First-principles data

Within DFT (PBEsol), cesium indium molybdenum oxide (CsInMo<sub>2</sub>O<sub>8</sub>) [#164] (uniaxial [11-20] strain of +2.4%) (remark: doubtful) is found to have an orientationally averaged effective hole mass (harmonic average) of 3.656 m₀.
Within r2SCAN+D3(BJ), CBr<sub>4</sub> [#121] (at 1 GPa) is found to have an orientationally averaged effective hole mass (harmonic average) of 1.269 m₀.
zirconium molybdenum tungsten nitride (Zr<sub>6</sub>MoWN<sub>12</sub>) [#8] (uniaxial [010] strain of +1.5%) was studied in DFT (PBEsol) (remark: doubtful), where its orientationally averaged effective hole mass (harmonic average) equals 1.517 m₀.
Within GLLB-SC, Cd2GeSe4 [I-42m] (remark: doubtful) is found to have an orientationally averaged effective hole mass (harmonic average) of 0.796 m₀.
gallium hafnium oxide (Ga<sub>2</sub>Hf<sub>2</sub>O<sub>7</sub>) [#12] was studied in BLYP, where its orientationally averaged effective hole mass (harmonic average) equals 1.817 m₀.
francium potassium gallium chloride (Fr<sub>2</sub>KGaCl<sub>6</sub>) [#225] was studied in SCAN (remark: doubtful), where its orientationally averaged effective hole mass (harmonic average) equals 2.402 m₀.
Within DFT-LDA, C<sub>24</sub>H<sub>14</sub>N<sub>2</sub>O<sub>2</sub>S<sub>2</sub> [#14] (remark: doubtful) is found to have an orientationally averaged effective hole mass (harmonic average) of 2.374 m₀.
Within rVV10, C<sub>20</sub>H<sub>12</sub>As<sub>4</sub>S<sub>4</sub> [#15] is found to have an orientationally averaged effective hole mass (harmonic average) of 3.575 m₀, a G<sub>H</sub> of 4.61 GPa, a Hill-averaged Young's modulus of 12.20 GPa and a ν<sub>VRH</sub> of 0.322.
Ga2F3 [C2/m] (at 16 GPa) was studied in r2SCAN meta-GGA, where its orientationally averaged effective hole mass (harmonic average) equals 0.773 m₀.
Within r2SCAN+D3(BJ), XeC<sub>2</sub>O<sub>4</sub>F<sub>2</sub> [#12] (at 6 GPa) (remark: doubtful) is found to have an orientationally averaged effective hole mass (harmonic average) of 2.644 m₀.
CuBS2 [P21] was studied in r2SCAN meta-GGA, where its orientationally averaged effective hole mass (harmonic average) equals 1.430 m₀.
Ni<sub>2</sub>SiO<sub>4</sub> [#227] was studied in HSE06 hybrid DFT, where its orientationally averaged effective hole mass (harmonic average) equals 1.153 m₀ and its highest spin moment of any atom equals 1.714 μB. In experiments on Ni2SiO4 (Pnma), the ordered moment is 2.08 μB (for Ni, the larger of two sites' moments, at 2 K, by neutron diffraction, on a powder).
IrN2 [P21/c] (-1% uniaxial strain along [010]) was studied in GLLB-SC, where its orientationally averaged effective hole mass (harmonic average) equals 0.386 m₀.
BN [#42] (+3% shear, axes [100] and [010]) was studied in r2SCAN+rVV10, where its orientationally averaged effective hole mass (harmonic average) equals 0.928 m₀, its E<sub>strain</sub> equals 0.325 meV atom⁻¹ and its shearing stress (τ) equals 0.392 GPa.
Within r2SCAN meta-GGA, chalcopyrite AgAlSe<sub>2</sub> is found to have an orientationally averaged effective hole mass (harmonic average) of 0.517 m₀, a G<sub>H</sub> of 17.72 GPa, a Hill-averaged Young's modulus of 48.36 GPa, a stiffness matrix element C11 of 78.78 GPa and a stiffness matrix element C12 of 51.22 GPa.
Within r2SCAN meta-GGA, Pb2Lu2O5 [P4/mmm] (on the lattice of Ba2Lu2O5) is found to have an orientationally averaged effective hole mass (harmonic average) of 0.787 m₀, a stiffness matrix element C11 of 80.59 GPa, a stiffness matrix element C12 of 171.3 GPa, a stiffness matrix element C13 of 51.96 GPa and a stiffness matrix element C33 of 115.6 GPa.
Within rSCAN, GaAl5P4Sb2 [Cm] (on the lattice of GaAl5P4As2) is found to have an orientationally averaged effective hole mass (harmonic average) of 0.339 m₀.
aluminum gallium tin oxide (AlGa<sub>3</sub>Sn<sub>4</sub>O<sub>14</sub>) [#1] was studied in DFT (PBEsol), where its orientationally averaged effective hole mass (harmonic average) equals 1.393 m₀.
Within r2SCAN meta-GGA, scandium gallium niobium oxide (ScGaNb<sub>2</sub>O<sub>8</sub>) [#2] (+4.5% isotropic strain within the (010) plane) is found to have an orientationally averaged effective hole mass (harmonic average) of 1.872 m₀, an E<sub>strain</sub> of 46.26 meV atom⁻¹ and a ⟨σ<sub>∥</sub>⟩ (tension positive) of 14.52 GPa.
gallium niobium oxide (GaNbO<sub>4</sub>) [#12] (uniaxial [100] strain of +0.75%) was studied in DFT (PBEsol) (remark: doubtful), where its orientationally averaged effective hole mass (harmonic average) equals 2.442 m₀.
La<sub>4</sub>SiGeBr<sub>4</sub> [#10] (+2.4% shear, axes [100] and [010]) was studied in rev-vdW-DF2 (remark: doubtful: the gap is so narrow that the bands may be inverted), where its orientationally averaged effective hole mass (harmonic average) equals 0.846 m₀.
Within rVV10, zirconium tin sulfide (ZrSn<sub>2</sub>S<sub>6</sub>) [#148] (remark: doubtful: the gap is so narrow that the bands may be inverted) is found to have an orientationally averaged effective hole mass (harmonic average) of 0.482 m₀.
thortveitite-type Zn<sub>2</sub>V<sub>2</sub>O<sub>7</sub> (-4.5% isotropic strain within the (001) plane) was studied in r2SCAN meta-GGA (remark: doubtful), where its orientationally averaged effective hole mass (harmonic average) equals 2.137 m₀.
Within DFT (PBEsol), rock salt ZnO (uniaxial [111] strain of -0.5%) (remark: doubtful) is found to have an orientationally averaged effective hole mass (harmonic average) of 0.762 m₀. As measured, unstrained ZnO (wurtzite, P63mc) has a hole mass of 0.59 m_e (single value).